Calculated properties

compound, space group, system, observed, theory, atomic volume [Å3/atom]
NiPdSi2, "P4mm, tetragonal", at 1.5 GPa, -, PBEsol, 12.6
CrN6Nb3Ti2, "P3m1, trigonal", -1% uniaxial strain along [11-20], -, PET-OMat-S (machine-learned potential), 10.1
Pb2HgSe2Te, Immm, -, -, MACE-MPA-0 (machine-learned potential), 30.1
As2NiV, "Pmn21, orthorhombic", +1.6% uniaxial strain along [100], -, PBEsol, 14.4
HfMn6Sn6, "P6/mmm, hexagonal", -, -, PBEsol, 16.6
B4La2Pt3Ru3, "P6/mmm, hexagonal", -1% biaxial strain in the (10-10) plane, -, PET-OMat-S (machine-learned potential), 14.0
Al3AsP2, "P3m1, trigonal", -, -, PBEsol, 21.3
Cr3AlB4, Pmmm, -, volume = 8.83 Å³/atom (diffraction), PBEsol, 8.5
InSc2AlN4, P-4m2, -, -, PBEsol, 13.5
Cu3GaN, "Pm-3m, cubic", -, -, r²SCAN+SOC, 12.2
MnMo, "Cmmm, orthorhombic", +1% uniaxial strain along [100], -, LDA, 12.8
Ag2LuNiO4, "C2/m, monoclinic", -, -, SevenNet-0 (machine-learned potential), 14.1
Ga4SSe2Te, "P3m1, trigonal", -, -, LDA, 24.0
BiCuTe2, "R3m, rhombohedral", at 4 GPa, -, CHGNet 0.3.0 (machine-learned potential), 27.7
HgZnSeTe, R3m, -, -, PBE, 30.0
palladium, "Im-3m, cubic", -, Pd (Fm-3m): volume = 14.71 Å³/atom (diffraction), PBE+rVV10L, 15.2
HfS4Tl2Zn, "C2/m, monoclinic", -, -, PBE, 23.7
Hf2Ti3NbN6, C2/m, -1% biaxial strain in the (001) plane, -, r²SCAN, 10.3
phosphorus(III) oxide, "Fd-3m, cubic", -, P2O3 (P21/m): volume = 16.60 Å³/atom (diffraction), rev-vdW-DF2, 16.6
half-Heusler ScPtSb, F-43m, -, -, PBE, 21.7
ordered ZnSe0.5S0.5, "P3m1, trigonal", -2% uniaxial strain along [11-20], -, Stillinger-Weber (force field), 21.2
Pt6Ge2Si, P-62m, -, -, PBE, 15.5
Ba2HfO6Ru, "Fm-3m, cubic", +1.5% uniaxial strain along [001], -, PBEsol, 13.4
Re4S3Se3Te2, P3m1, -, -, rev-vdW-DF2, 20.4